Computed values

When orthorhombic TaRh2B4 (space group #71) (uniaxial strain ε = +0.75% along [001]) is calculated with SOGGA11, the V/N is 9.7 Å³ per atom.
We ran r2SCAN+D3(BJ)-ATM on alpha-PbO2-type germanium dioxide ([010]–[100] shear strain: +3%) and found that its ε_s is 13.1. When unstrained GeO2 (P42/mnm) is measured, the static permittivity is 14.5 (single crystal, in the basal plane, infrared reflectance).
We ran mBEEF on orthorhombic TiW2Pt (space group #40) and found that its V/N is 15.2 Å³ per atom.
When cubic NbMn4In (space group #216) is calculated with hybrid DFT (HSE06) (remark: without LO-TO splitting), the highest Γ-point phonon frequency is 385 cm^-1.
When tetragonal Pt5InP (space group #123) is calculated with DFT-PBEsol (remark: without LO-TO splitting), the highest Γ-point phonon frequency is 349 cm^-1.
We ran DFT (r2SCAN) on orthorhombic Ca3SiO (space group #74) (uniaxial strain ε = -3.6% along [010]) (remark: without LO-TO splitting) and found that its highest Γ-point phonon frequency is 463 cm^-1.
We ran DFT (r2SCAN) on monoclinic Mg2CdSc6In3 (space group #12) and found that its lowest zone-centre optic mode frequency (negative when imaginary) is 58.48 cm^-1.
We ran hybrid DFT (HSE06) on cubic TiNbV4 (space group #216) and found that its ΔE_f is 0.02 eV per atom.
When monoclinic MgB2Se2S2 (space group #8) is calculated with DFT (r2SCAN), the ε_s is 9.5.
When Zn4Te3Se (space group Cm) is calculated with MACE-MPA-0 (machine-learned potential) (remark: doubtful: this method may have relaxed the cell to another structure than the given one), the V/N is 32.4 Å³ per atom.
We ran DFT (r2SCAN) on ferroelectric lithium tantalate (uniaxial strain ε = -1.5% along [0001]) (remark: doubtful) and found that its κ_L along the c axis at 300 K is 8.850 W/(m·K). Experimentally, unstrained LiTaO3 (R3c) has a thermal conductivity of 4.4 W/(m K) (298 K).
When orthorhombic CaGa2SiP2N2 (space group #42) is calculated with SevenNet-0 (machine-learned potential), the ΔE_f is -0.53 eV per atom.